Crystal & Symmetry & System & observed & Method & Remark & Result \\
\hline
cubic Ba$_2$PbSnO$_6$ & #225 & lattice parameters set to Ba$_2$TiSnO$_6$ values & - & RPBE & - & calculated energy gap 0.00 eV \\
L21 FeCo$_2$In & - & -1% uniaxial deformation along [111] & - & GGA-PBEsol & - & total magnetic moment per atom 1.27 μB per atom \\
tetragonal Mn$_2$CoPt & #123 & - & - & TPSS & - & density of states within about 0.2 eV of the Fermi energy 0.471 states/eV per atom; Fermi-surface average of v$_F$ 3.653 10⁵ m/s; spin polarization near E$_F$ 82.92 %; largest single-site spin moment (m$_{max}$) 3.427 μ_B \\
rhombohedral SiC & #166 & - & SiC (P63mc): density = 3.217 g/cm³ (green abrasive grain, 99.5% SiC) & DFT-LDA & - & mass per unit volume 3.116 g cm⁻³; avg. NN distance r$_{NN}$ 1.739 Å; cell parameter a 3.057 Å; c lattice constant 15.84 Å; average distance from the C site to its 4 nearest neighbors 1.813 Å \\
rhombohedral Eu$_2$AgAl$_6$Si$_4$ & #166 & - & - & PBE+U & - & cell parameter a 4.206 Å; c lattice constant 54.38 Å \\
trigonal ordered Sn$_{0.25}$Ge$_{0.75}$ & #156 & - & - & SevenNet-l3i5 (machine-learned potential) & without LO-TO splitting & highest-frequency Γ mode without LO–TO splitting 219 cm^-1 \\
monoclinic ordered Cd$_{0.125}$Hg$_{0.25}$Zn$_{0.625}$Se & #6 & lattice parameters set to CdHg$_2$Zn$_5$S$_8$ values & - & GGA-PBE & - & electron band mass 0.12 m₀ \\
NaCl-type CaTe & - & -2% uniaxial deformation along [001] & - & r2SCAN meta-GGA & without LO-TO splitting & highest-frequency Γ mode without LO–TO splitting 185 cm^-1 \\
trigonal ordered WS$_{1.5}$Se$_{0.5}$ & #156 & - & - & DFT-LDA & - & calculated direct band gap 1.436 eV \\
Nb4VSi & P4/mcc & - & - & MACE-MPA-0 (machine-learned potential) & - & polycrystalline shear modulus in the Voigt-Reuss-Hill approximation 45.62 GPa; E$_{Hill}$ 124.5 GPa; elastic constant C$_{11}$ 184.8 GPa; elastic constant C$_{12}$ 121.4 GPa; elastic constant C$_{13}$ 141.0 GPa; elastic constant C$_{33}$ 206.3 GPa \\
tetragonal ordered Ta$_{0.5}$Nb$_{0.5}$Ru & #123 & - & - & PET-OMat-S (machine-learned potential) & - & frequency of the lowest Γ-point optical mode (negative values denote imaginary frequencies) 107.3 cm^-1 \\
trigonal ordered Mg$_{0.5}$Cd$_{0.5}$S$_{0.5}$Se$_{0.5}$ & #156 & +1.2% uniaxial deformation along [11$\bar{2}$0] & - & GGA-PBEsol & - & cell parameter a 4.167 Å; c lattice constant 6.716 Å; mass per unit volume 4.037 g cm⁻³; avg. NN distance r$_{NN}$ 2.497 Å; distance from sulfur to the closest atom in its first coordination shell 2.446 Å; longest S–X distance (X = first-shell neighbor) 2.546 Å \\
tetragonal FeNiB$_2$ & #119 & under biaxial strain of -1.5% in the (110) plane & - & GGA-PBEsol & - & V/N 7.6 Å^3/atom \\
half-Heusler ScNiSb & - & - & - & LAK & - & V/N 19.5 Å^3/atom \\
rhombohedral CdCuSn$_2$O$_6$ & #146 & - & - & GGA-PBEsol & - & calculated energy gap 0.00 eV \\
tetragonal BaTiS$_3$ & #99 & - & BaTiS3 (P63/mmc): volume = 22.92 Å³/atom (diffraction) & SCAN & - & V/N 22.6 Å^3/atom \\